DFT results

| Crystal | Symmetry | Case | Theory | Result | lab value |
|---|---|---|---|---|---|
| AuBiOS | Cmme | - | SCAN | calculated band gap Eg 0.00 eV | - |
| Te4AsP3Se2 | Cm | - | optPBE-vdW | ΔEf 0.08 eV per atom | - |
| Al5C3N | P63mc | +0.5% uniaxial strain along [11-20] | DFT-r2SCAN | energy difference ΔE with respect to the unstrained lattice 0.270 meV atom⁻¹; uniaxial stress (+ tensile, − compressive) 1.526 GPa | - |
| La6IrO12 | R-3 | +1.6% uniaxial strain parallel to [0001] | MACE-MPA-0+D3(BJ) (machine-learned potential) | energy difference ΔE with respect to the unstrained lattice 1.685 meV atom⁻¹; uniaxial stress (+ tensile, − compressive) 2.083 GPa | - |
| MgZn3SeTe2S | Pm | - | DFT-r2SCAN | effective mass of electrons 0.15 m_e | - |
| ZrTi3S7Se | P3m1 | on the lattice of ZrSn3S7Se | DFT-HSE06 | calculated band gap Eg 0.86 eV | - |
| Ga2Al3Bi5 | I-4m2 | - | PET-OMat-S+D3(BJ) (machine-learned potential) | shear modulus (VRH average) 20.57 GPa; modulus of elasticity (Hill average) 52.96 GPa; elastic stiffness c11 74.00 GPa; elastic stiffness c12 18.35 GPa; elastic stiffness c13 32.62 GPa; elastic stiffness c33 58.73 GPa | - |
| GaAlPN | P3m1 | - | DFT-PBEsol | calculated band gap Eg 0.00 eV | - |
| InB2AlP4 | Pm | - | PET-OMat-S (machine-learned potential) | ΔEf -0.04 eV per atom | - |
| Se4O9 | R-3 | (0001) biaxial strain, ε = -1% | rVV10 | calculated minimum direct energy gap 1.396 eV | - |
| TaNbW6 | P4/mmm | - | LAK | ΔEf -0.05 eV per atom | - |
| L10 NbIr | - | (110) biaxial strain, ε = +1.6% | vdW-DF-cx | cell volume per atom 16.0 Å³/atom | unstrained NbIr (P4/mmm): volume 15.66 Å³/atom (diffraction) |
| Pb2ScNbO6 | P4/mmm | cell parameters taken from Pb2AlNbO6 | DFT-HSE06 | calculated minimum direct energy gap 2.112 eV | unstrained Pb2ScNbO6 (alloy, Pm-3m): band gap 3.2 eV (optical absorption edge) |
| B3As2Sb | I-4m2 | at 2.5 GPa | DFT-HSE06 | calculated band gap Eg 1.47 eV | - |
| CuHg2GaSe3S | P1 | - | vdW-DF-cx | cell volume per atom 24.9 Å³/atom | - |
| MgGa2Te2Se2 | C2 | - | DFT-r2SCAN | calculated band gap Eg 1.99 eV | - |